GGA-PBEsol run on CuCo7Ta4 [C2/m, no. 12], -1% (100) biaxial strain finished: unit-cell parameter a = 8.168 Å, unit cell dimension b = 4.693 Å, length of lattice vector c = 8.120 Å, D_calc = 13.57 g/cm3, mean nearest-neighbour distance = 2.470 Å, min. Cu–1NN distance = 2.355 Å
PBE+D3(BJ) run on P-gold(I) bromide, +1.2% (001) biaxial strain finished: unit-cell parameter a = 4.256 Å, length of lattice vector c = 12.15 Å, D_calc = 8.358 g/cm3, mean nearest-neighbour distance = 2.478 Å, min. Br–1NN distance = 2.478 Å, maximum distance from Br to its first-shell neighbors = 2.478 Å; vs lab value: unstrained AuBr (P42/ncm): a = 4.296, c = 12.146 Å (diffraction); unstrained AuBr (phase not stated): density 7.9 g/cm³
r2SCAN+rVV10 run on α-LiFeO2-type lithium indium oxide, +3% (001) biaxial strain finished: CBM effective mass = 0.32 m0
optB88-vdW run on hafnium silicate (HfSiO4) [I4_1md, no. 109] finished: CBM effective mass = 0.51 m0
PET-OMAD-S (machine-learned potential) run on NbMo3 [R-3m] finished: cell volume per atom = 15.8 Å^3/atom
HSEsol run on Sn2VS5Se [P3m1, no. 156], [1-100] axis strained by -2.4%, remaining dimensions unchanged finished: net spin moment = 0.12 μ_B/atom
PBE+U run on Ta2MnCdO7 [Ima2, no. 46] finished: net spin moment = 0.00 μ_B/atom
GGA-PBEsol run on CrNbZrN3 [Imm2, no. 44], -0.75% (001) biaxial strain finished: cell volume per atom = 10.3 Å^3/atom